Computed values

HfCoB4 (Cmmm) was studied in DFT-r2SCAN, where its largest atomic magnetic moment equals 0.38 μB, its net magnetization equals 0.00 T, its absolute spin polarisation at the Fermi level equals 0.0 % and its FM stabilisation energy against the most favourable competing order equals -1 meV per magnetic atom.
Within DFT-r2SCAN, Mn5Co7B6 (Pmm2) is found to have a magnetic moment of 1.29 μB/atom.
CaLaCu (P21/m) was studied in DFT-r2SCAN, where its density equals 4.24 g/cm^3, its energy relative to competing phases equals 58 meV per atom, its cohesion energy equals 3.35 eV/atom and its electronic DOS g(E_F) equals 0.79 per eV per atom.
CaGeN2 (I-42d) was studied in DD-RSH-CAM with spin-orbit coupling, where its theoretical DD-RSH-CAM direct–fundamental gap difference E_g,dir − E_g equals 0.00 eV.
In experiments on BaFeO3 (cubic perovskite, Pm-3m), the saturation moment per atom is 0.7 μB (powder, in a saturating field, magnetisation). BaFeO3 (P63mc) was studied in r2SCAN+U, where its largest atomic magnetic moment equals 3.78 μB, its net magnetization equals 0.00 T and its FM stabilisation energy against the most favourable competing order equals -21 meV per magnetic atom.
Ca3AsCl3 (Pm-3m) was studied in r2SCAN+rVV10, where its magnetic moment equals 0.00 μB/atom.
Within DFT-r2SCAN, Mn2Ge (P-62m) is found to have a ΔE = E(FM) − E(lowest order, noncollinear included) of 0.0 meV per magnetic atom.
Li2CuCl4 (C2/m) was studied in r2SCAN+rVV10, where its density equals 2.80 g/cm^3, its energy relative to competing phases equals 11 meV per atom and its cohesion energy equals 3.35 eV/atom.
Within DFT-PBE, Na6PdAu2 (Immm) is found to have a magnetic moment of 0.00 μB/atom.
Within DFT-r2SCAN, Sr2GeTcO6 (P21/c) is found to have an E_form of -2.42 eV/atom.
Experimentally, K2B6H6 (Fm-3m) has a volume of 12.33 Å³/atom (diffraction). Within DFT-r2SCAN, K2B6H6 (Fm-3m) is found to have a volume per atom of 12.1 Å^3/atom.
BiMnO4 (I41/amd) was studied in DFT-r2SCAN, where its density equals 6.50 g/cm^3, its energy relative to competing phases equals 109 meV per atom and its cohesion energy equals 4.30 eV/atom.